According to PBE+D3(BJ), a sheet of Sb4S3Se3 (P2/m) (1 layer) (remark: doubtful) has a reciprocal of the direction-averaged inverse hole effective mass of 0.920 m₀.
According to PBE+D3(BJ), a freestanding sheet of LiTa2S4 (P-3m1, No. 164) (2-layer stack) has an electronic DOS in a window of about ±0.2 eV centered on the Fermi energy of 0.372 states/eV per atom.
According to PBE+SOC, Zn3SeTe2 (P3m1, No. 156) has a reciprocal of the direction-averaged inverse hole effective mass of 0.142 m₀.
According to HSE06+D4, In6P2SbAs3 (Pm, No. 6) has a calculated electronic band gap of 0.3 eV.
At the DFT-LDA level, Hf4CN (Cmmm) (remark: doubtful: it includes the strain energy of another functional's geometry) shows a formation energy of -1.2 eV atom⁻¹.
According to DFT (PBE), Ir2Ni (P-3m1, No. 164) has a V/N of 13 Å3/atom.
According to DFT (PBE), a neutral Ga vacancy (next to 8 Ga, 1 Nb and 3 Ta) in TaNbGa6 (C2/m) (24-atom cell, from the pure elements) has an E_form of 1.1 eV.
According to r2SCAN meta-GGA, the (110) surface of inverse Heusler Mn2RuSi (8.1 Å thick) (remark: doubtful: it includes the strain energy of another functional's geometry) has a surface energy of 2.5 J m⁻².
At the PBE+D3(BJ) level, a freestanding sheet of CoSO (P3m1, No. 156) (1 layer thick) shows a nearest-neighbor distance averaged over all atoms of 2.023 Å, a separation of the outermost nuclei along the surface normal of 2.201 Å and a lattice parameter along the a axis of 3.011 Å.
According to PET-OMAD-S (machine-learned potential), P substituting for S (next to 1 Cd and 3 Hg) in CdHgS2 (P3m1) (1 in 18) has a substitution energy of 1.3 eV.
At the HSE06 hybrid DFT level, the (10-10) surface of hexagonal CdTe (4.0 Å thick) shows a calculated electronic band gap of 2.5 eV. Experimentally, CdTe (P63mc) has a band gap of 1.47 eV (film, UV-Vis absorption).
According to DFT (PBEsol), Hg-site Pb (site 2 of 2) in Hg6Si2O7 (C2/m, No. 12) (substitution level 1/12) (remark: doubtful) has a calculated largest energy gap near the Fermi level of 0.324 eV and a calculated energy gap between occupied and unoccupied states of 0.324 eV.
At the PBE+D3(BJ) level, a freestanding sheet of ZrNBr (R-3m, No. 166) (3-layer stack) shows an energy of cleavage of 0.3 J m⁻².
At the DFT (PBEsol) level, the (11-20) surface of NaSbTe2 (P3m1, No. 156) (13.0 Å thick) (remark: doubtful: the cells may differ in a second way, such as a distortion that only some of them made, so their differences needn't come from the stated change) shows an IP of 5.1 eV.
At the DFT (PBE) level, the (010) surface of Mo3WSi8 (Immm) (11.8 Å film) shows a work function of 4.5 eV.
According to r²SCAN+D3(BJ), a freestanding sheet of 1T-SnSe2 (2-layer stack) has an energy of cleavage of 0.3 J m⁻².
At the DFT (PBEsol) level, Li2CdPb (Fm-3m, No. 225) shows a lattice parameter along the a axis of 6.725 Å. In the lab, it shows a = 6.69 Å (diffraction).
At the WC level, Al3Ga3AsP5 (Cm, No. 8) shows a formation energy of -0.5 eV atom⁻¹.
According to PBE+D4, a slab model of the (11-20) surface of In2PSb (roughly 9 Å in thickness, a {110} face of the cubic parent, outermost antimony substituted with bismuth) has an IP of 4.6 eV.
At the SevenNet-0 (machine-learned potential) level, a neutral Pb antisite on the Te site in rock salt PbTe (32-atom simulation cell, Te-rich chemical potentials) shows an E_form of 2.2 eV.
At the DFT (PBEsol) level, HfSnSi2O8 (Immm, No. 71) shows a V/N of 10 Å3/atom.
According to SevenNet-l3i5 (machine-learned potential), a neutral Te interstitial in Sn3SeTe2 (P-3m1) (24-atom cell, from the pure elements) has an E_form of 1.9 eV.
According to DFT (PBEsol), NaFeAs (P4/nmm) has a lattice parameter along the a axis of 3.870 Å, a c-axis length of 6.871 Å, a mass per unit volume of 4.964 g/cm³, a nearest-neighbor distance averaged over all atoms of 2.529 Å and a separation of the closest pair of atoms of 2.317 Å. In the lab, it shows a = 3.949, c = 7.04 Å (tetragonal, powder, diffraction).
At the SevenNet-l3i5 (machine-learned potential) level, the (110) surface of LiMg2Ag (Fm-3m) (7.1 Å film) shows a surface energy of 0.5 J m⁻².
According to DFT (PBEsol), a sheet of Sn2SSe3 (remark: doubtful) has an IP of 6.0 eV.
According to r²SCAN+D3(BJ), a freestanding sheet of GaS (P6_3mc, No. 186) (3-layer stack) has an IP of 6.1 eV. Experimentally, GaS (P63/mmc) has an ionisation energy of 6.5 eV (ultraviolet photoemission in ultrahigh vacuum).
According to HSE06 hybrid DFT, a freestanding sheet of HfPtS4 (P2/m, No. 10) (3-layer stack) (remark: doubtful: the cells may differ in a second way, such as a distortion that only some of them made, so their differences needn't come from the stated change) has a calculated smallest valence-to-conduction band gap at the same k-point of 1.968 eV.
According to DFT (PBEsol), InFe3O6 (R3, No. 146) has an electronic DOS in a window of about ±0.4 eV centered on the Fermi energy of 0.662 states/eV per atom, a degree of spin polarisation around EF of -69.80 % and a maximum atom-resolved spin moment of 3.467 Bohr magnetons.
According to PBE+D3(BJ), a freestanding sheet of Sb2Te3 (Pnma, No. 62) (2-layer stack) has an IP of 4.6 eV.
At the vdW-DF2 level, the (110) surface of B2 CoTi (Pm-3m, No. 221) (8.4 Å thick) (remark: doubtful: it includes the strain energy of another functional's geometry) shows a surface energy of 1.7 J m⁻².
At the MACE-MPA-0 (machine-learned potential) level, a neutral C antisite on the P site in Nb3CP2 (R32, No. 155) (24-atom simulation cell, with respect to the elemental phases) shows an E_form of 1.8 eV.
At the rev-vdW-DF2 level, WTeS (C2/m, No. 12) shows a reciprocal of the direction-averaged inverse hole effective mass of 1.027 m₀.